DFT results

Cu1 La1 Mg1 P2 (P3m1, #156) (-1.6% biaxial strain in the (11-20) plane) was studied in HSE06, where its computed E_g equals 1.11 eV.

Cd5SSe3Te (R3m) (-2.4% uniaxial strain along [11-20]) was studied in AM05, where its computed E_g equals 0.00 eV.

Within HSE06, MoN (Pnma) is found to have a computed E_g of 0.00 eV. In experiments on MoN (hexagonal, ordered, P63mc), the band gap is 0 eV (a metal, no gap).

lithium peroxide (P4_2/mnm, #136) was studied in RS-DDH, where its computed E_g equals 7.74 eV. As measured, LiO (P63/mmc) has an optical gap of 3.0 eV (powder, 295 K, UV/Vis diffuse reflectance).

Within HSE06, Cs1 K2 O4 Sb1 (I-42m, #121) (at 5 GPa) is found to have a computed E_g of 4.84 eV.

Within LDA, InBr (Cmcm) (on the lattice of InI) is found to have a computed E_g of 1.17 eV. Measurements on unstrained InBr (Cmcm) find a band gap of 2.13 eV (single crystal, 2 K, wavelength-modulated absorption).

Within evGW0@r²SCAN, Br4 Ge1 K2 (C2/m, #12) is found to have a computed E_g of 4.09 eV.

Ag2 O4 Zn1 (I4_1/a, #88) (on the lattice of Ag2CdO4) was studied in PBEsol, where its computed E_g equals 0.98 eV.

Within HSE06, Al1 Ga2 N4 Sc1 (P-4m2, #115) (-2% biaxial strain in the (110) plane) is found to have a computed E_g of 3.55 eV.

Within HSE06, Lu1 O4 W1 (P2/c, #13) (+2.4% biaxial strain in the (010) plane, other dimensions held) is found to have a computed E_g of 0.00 eV.

Within HSEsol+SOC, Mo3 Nb1 Ta2 (R-3m, #166) (on the lattice of Hf2NbMo3) is found to have a computed E_g of 0.00 eV.

Within revTPSS, F6 Hg1 Mg1 Na2 (R3, #146) (+0.5% uniaxial strain along [1-100]) is found to have a computed E_g of 3.19 eV.

C1 Si3 (P3m1, #156) (at 5 GPa) was studied in HISS, where its computed E_g equals 0.00 eV.

Within HSE06, MoAs2 (C2/m) (at 20 GPa) is found to have a computed E_g of 0.00 eV. Measurements on MoAs2 (C2/m) at ambient pressure find a band gap of 0 eV (a metal, no gap).

Within HSE06, aluminium niobate (Cmmm, #65) (+2% biaxial strain in the (100) plane) is found to have a computed E_g of 3.17 eV.

BeO2 (Pa-3) was studied in r²SCAN+D3(BJ)-ATM, where its computed E_g equals 4.86 eV.